First-principles data

As measured, LiF (Fm-3m) has a volume of 8.17 Å³/atom (diffraction). Within GGA-PBE, wurtzite LiF in P6_3mc, no. 186 is found to have a V/N of 10.3 A^3/atom.
A15 V3As in Pm-3n (+1.5% biaxial strain in the (110) plane) was studied in GGA-PBE, where its V/N equals 13.5 A^3/atom.
Within SevenNet-0 (machine-learned potential), BaAlBO3F2 in P-62c, no. 190 is found to have a bulk modulus B0 of 67 GPa.
In5P4Sb in Imm2, no. 44 was studied in GGA-PBE, where its V/N equals 28.2 A^3/atom.
HfWN2 in P-3m1, no. 164 was studied in PET-OMat-S (machine-learned potential), where its V/N equals 11.0 A^3/atom.
Within GGA-PBE, RuCoNiSi6 in P3m1 is found to have a unit-cell parameter a of 3.838 Å, a unit-cell edge length c of 9.700 Å, a crystallographic density Dx of 5.195 g/cc and an average nearest-neighbor distance ⟨dNN⟩ of 2.334 Å.
ThAu in Cmcm, no. 63 was studied in r²SCAN, where its bulk modulus B0 equals 97 GPa.
Mg4Fe6O13 in Fmm2, no. 42 was studied in PBE+U, where its V/N equals 14.1 A^3/atom.
Within AM05, YLuO3 in P3m1, no. 156 (uniaxial strain ε = +0.8% along [0001]) is found to have an E_strain of 0.316 meV/atom and a uniaxial stress (tension positive) of 1.090 GPa.
Within GGA-PBE, ZrTi2Zn2Sn2 in Fmmm, no. 69 (-3% (010) biaxial strain) is found to have an E_strain of 28.30 meV/atom and an average in-plane stress (tensile positive) of -8.348 GPa.
PbCdSeTe in R3m, no. 160 was studied in GGA-PBE (remark: without LO-TO splitting), where its highest Γ-point phonon frequency equals 124 cm⁻¹.
Within GGA-PBEsol, Mg3Sn in Pm-3m (remark: without LO-TO splitting) is found to have a highest Γ-point phonon frequency of 243 cm⁻¹.